First-principles data

Q: What does DFT (PBEsol) give for Ba2CeSnO6 (space group P4/mmm)?
A: The formation energy is -2.74 eV per atom.

Q: What does DFT (PBE) give for HfZrNbN3 (space group I4mm) (remark: doubtful: it includes the strain energy of another functional's geometry)?
A: The formation energy is -1.61 eV per atom.

Q: What does DFT-LDA give for a sheet of MoSeTe (space group Cm) (1 layer) (remark: doubtful: it includes the strain energy of another functional's geometry)?
A: The formation energy is -0.43 eV per atom.

In the lab, Li3In2 (R-3m) shows a formation enthalpy of -130.5 kJ/mol (298 K, solution calorimetry in liquid tin).
Q: What does DFT-LDA give for Li3In2 (space group R-3m) (remark: doubtful: it includes the strain energy of another functional's geometry)?
A: The formation energy is -0.37 eV per atom.